First-principles data

Crystal  Space group  System  Method  Remark  Result  experimental value
double perovskite LiLa2RuO6  -  under uniaxial strain of +2% in the [100] direction, other dimensions fixed  r2SCAN  -  computed bandgap energy 1.03 eV  -
FeIr3  Pm-3m  -  r2SCAN  -  near-Fermi-level density of states (DOS, window half-width ≈ 0.4 eV) 0.933 states/eV per atom; highest spin magnetic moment among all atomic sites 3.190 Bohr magnetons  -
HgAlGaSe2Te2  C2  -  r2SCAN  -  formation energy per atom -0.56 eV/atom  -
β-cristobalite SiO2  I-42d  -  MACE-MPA-0 (machine-learned potential)  -  average volume per atom 15.8 Å3/atom  SiO2 (P3221): volume = 12.54 Å³/atom (diffraction)
Ti4N3  I4/mmm  -  PBEsol  -  formation energy per atom -1.76 eV/atom  -
BaPd2S4  P21/m  -1.6% isotropic strain within the (001) plane  HSE06  -  computed bandgap energy 1.69 eV  -
Ba2Si3Ge  Imm2  -  LDA  -  near-Fermi-level density of states (DOS, window half-width ≈ 0.2 eV) 0.520 states/eV per atom  -
Al2Si4S11  P-1  -  r2SCANh  -  computed minimum direct energy gap 3.094 eV  -
Zr2Ti2W3N7  R3m  -  PBEsol  -  computed bandgap energy 0.00 eV  -
In2PbCl2Br2  C2/m  -2.4% isotropic strain within the (001) plane  r2SCAN+rVV10  -  electron effective mass 0.57 m₀  -
CaLaGaSn  Amm2  -  PET-OMat-S (machine-learned potential)  -  formation energy per atom -0.66 eV/atom  -
Ti2MoIr2CoAl2  P-4m2  -  r2SCAN  doubtful  average volume per atom 14.1 Å3/atom  -
BaYO6I  P312  -  SevenNet-0 (machine-learned potential)  without LO-TO splitting  highest optical phonon frequency at Γ 628 cm-1  -
Cs3SF  Pm-3m  -  DSH  -  computed bandgap energy 3.93 eV  -
Cr2TiTaN4  Cm  -  PET-OMat-S (machine-learned potential)  -  average volume per atom 9.5 Å3/atom  -
BaBiF6  R-3m  pressurized to 8 GPa  optB88-vdW  -  near-Fermi-level density of states (DOS, window half-width ≈ 0.2 eV) 0.360 states/eV per atom  -
Cr2Ru3Ga  P4/mmm  -  BEEF-vdW  -  near-Fermi-level density of states (DOS, window half-width ≈ 0.2 eV) 0.887 states/eV per atom; electron spin polarization in an energy window around E_F 76.16 %; highest spin magnetic moment among all atomic sites 1.621 Bohr magnetons; E_MAE (easy axis > 0) 0.019 meV atom⁻¹; MAE per unit volume (positive for easy-axis anisotropy) 0.235 MJ/m³; orbital moment of the most magnetic element 0.019 Bohr magnetons  -
CBr4 phase II  -  pressurized to 8 GPa  r2SCAN+D3(BJ)  -  electron effective mass 1.46 m₀  -
VWSi2C4  P3m1  -  r2SCAN  -  formation energy per atom -0.01 eV/atom  -
Hg3Zn5S6Te2  P3m1  uniaxial strain ε = +1% along [0001]  HSE06  -  computed bandgap energy 0.53 eV  -
CB4Cl6O  R3m  pressurized to 1.5 GPa  HSE06+D3  -  frequency of the lowest Γ-point optical mode (negative values denote imaginary frequencies) 36.99 cm-1  -
Sc4InSeS2  P2/m  -  HSE06  -  formation energy per atom -1.49 eV/atom  -
MnP-type ZrTe  -  -  r2SCAN  -  average volume per atom 24.8 Å3/atom  volume = 24.20 Å³/atom (293 K, diffraction)
andalusite (Al2SiO5)  -  -  evGW@r2SCAN  -  computed minimum direct energy gap 8.463 eV; median optical transition energy 17.02 eV  band gap = 9.2 eV (andalusite, 300 K, normal-incidence specular reflectance)
Ni2CuAl4  I4/mmm  -  PET-OMat-S (machine-learned potential)  -  stiffness matrix element C44 23.98 GPa; Poisson's ratio from the Hill-averaged bulk and shear moduli 0.373; longitudinal sound speed in the polycrystalline material 5.364 km s⁻¹; speed of sound (shear waves, polycrystal) 2.411 km s⁻¹; Θ_D (elastic) 339.1 K  -
HfTiAsP  P63mc  -  PBEsol+DMFT  -  largest long-lived d-shell local moment in the paramagnetic state 0.109 Bohr magnetons; largest instantaneous d-shell magnetic moment 1.613 Bohr magnetons; quasiparticle mass renormalisation 1.121  -
Sn3O4  P21/c  +3% biaxial (100) strain at constant perpendicular cell length  rev-vdW-DF2  -  strain energy 12.23 meV atom⁻¹; average in-plane stress (tensile positive) 3.947 GPa  -
Pd2Sn3Pb  Pn-3m  -  PBEsol  -  computed bandgap energy 0.00 eV  -
RhNiAgAl3  Amm2  -  MACE-MPA-0 (machine-learned potential)  without LO-TO splitting  highest optical phonon frequency at Γ 314 cm-1  -
Ca2NiPdO6  R3  -  r2SCAN  -  computed bandgap energy 1.29 eV  -
Cd3Mg2STe4  Cm  -  r2SCAN+rVV10  -  computed minimum direct energy gap 1.577 eV  -
Na2NiCrF7  Imma  -1.5% biaxial strain in the (001) plane, other dimensions held  r2SCAN  -  magnetic moment 0.45 μB per atom  -